MoTiMn2O7 (space group Cm)
functional: mBJ
remark: doubtful
theoretical band gap E$_g$: 0.45 eV

TiRu$_3$O$_8$ (space group C2/m, #12), [001] axis strained uniaxially by -1%
functional: DFT-PBE
theoretical band gap E$_g$: 0.00 eV

rhombohedral BTO, [0001] axis strained uniaxially by -1.5%
functional: GW (G0W0@PBEsol)
theoretical band gap E$_g$: 3.84 eV
expt.: unstrained BaTiO3 (phase not stated): band gap = 3.41 eV (polycrystal, thermal gap extrapolated to 0 K from high-temperature redox enthalpies, high-temperature equilibrium conductivity)

CuPt-ordered Ga2PAs (space group R3m)
functional: HSEsol
theoretical band gap E$_g$: 1.51 eV
expt.: GaP0.5As0.5 (alloy, F-43m): band gap = 2.05 eV

Pb$_3$S$_2$Se (space group P$\bar{3}$m1, #164)
functional: DFT-r2SCAN
theoretical band gap E$_g$: 0.55 eV

ZrTiN2 (space group R-3m), -2.4% biaxial strain in the (0001) plane
functional: DFT-PBE
theoretical band gap E$_g$: 0.00 eV

Zn$_4$S$_3$Te (space group Cm, #8)
functional: PBE0@PBE
theoretical band gap E$_g$: 2.60 eV

La2ScAlO6 (space group P4/mmm)
functional: DFT-PBE
theoretical band gap E$_g$: 2.80 eV

Ba$_3$N (space group P6$_3$/mcm, #193), +1% [0001] uniaxial strain, lateral dimensions fixed
functional: PW91
theoretical band gap E$_g$: 0.00 eV
expt.: unstrained Ba3N (P63/mcm): band gap = 0 eV (metallic, no gap)

RuCoNi2Si8 (space group P4mm)
functional: optB88-vdW
theoretical band gap E$_g$: 0.00 eV

3C-silicon carbide, under biaxial strain of -1.5% in the (110) plane
functional: GW (G0W0@PBE)
theoretical band gap E$_g$: 1.95 eV
expt.: unstrained SiC (cubic, F-43m): band gap = 2.39 eV (300 K)

Cd$_2$Ge$_2$N$_3$Cl$_3$ (space group R3, #146)
functional: PBEsol+D3
theoretical band gap E$_g$: 0.98 eV

MgRh6P4 (space group P-6m2), +2% biaxial strain in the (0001) plane
functional: DFT-r2SCAN
theoretical band gap E$_g$: 0.00 eV

YTaO$_4$ (yttrium tantalate) (space group P$\bar{4}$m2, #115), at 4.5 GPa
functional: DFT-HSE06
theoretical band gap E$_g$: 3.90 eV
expt.: YTaO4 (phase not stated) at ambient pressure: optical gap = 5.2 eV (luminescence excitation spectrum)

GaB2N2P (space group Amm2)
functional: rVV10
theoretical band gap E$_g$: 1.07 eV

WMoS$_4$ (space group Cm, #8), under biaxial strain of -2.4% in the (100) plane
functional: GFN1-xTB (tight binding)
theoretical band gap E$_g$: 1.61 eV
expt.: unstrained WMoS4 (alloy, P63/mmc): band gap = 1.4 eV (photoluminescence at ambient conditions)

CdZnO$_2$ (space group P3m1, #156), under biaxial strain of -1.5% in the (0001) plane
functional: PBEsol+D3(BJ)
theoretical band gap E$_g$: 0.00 eV

WCrO$_6$, 2D form
functional: DFT-HSE06
theoretical band gap E$_g$: 2.09 eV

Ge5SiN8 (space group R-3m), +1.5% biaxial strain in the (11-20) plane
functional: HSE06@PBE
theoretical band gap E$_g$: 2.92 eV

FeNi3B2 (space group Fmm2), -0.75% biaxial strain in the (100) plane
functional: DFT-PBEsol
theoretical band gap E$_g$: 0.00 eV

SnO$_2$ (tin dioxide) (space group C222$_1$, #20)
functional: HSE06@PBE
theoretical band gap E$_g$: 3.70 eV
expt.: SnO2 (phase not stated): band gap = 3.5 eV (before swift heavy ion irradiation)

Pb$_4$Sn$_2$S$_4$TeSe (space group Amm2, #38), under biaxial strain of +1% in the (001) plane
functional: PW91
theoretical band gap E$_g$: 0.81 eV

ZnSe (zinc selenide) (space group F$\bar{4}$3m, #216), same cell size and shape as ZnS
functional: GW (G0W0@PBE)
theoretical band gap E$_g$: 2.85 eV
expt.: unstrained ZnSe (phase not stated): band gap = 2.7 eV (300 K, direct; zincblende and wurtzite not distinguished)

ZrSSe (space group C2/m), -0.75% uniaxial strain along [010]
functional: GFN1-xTB (tight binding)
remark: doubtful: it relaxed to a cell whose proportions differ from the given one's by over 8%
theoretical band gap E$_g$: 0.24 eV
expt.: unstrained ZrSSe (alloy, P-3m1): band gap = 1.32 eV (optical absorption)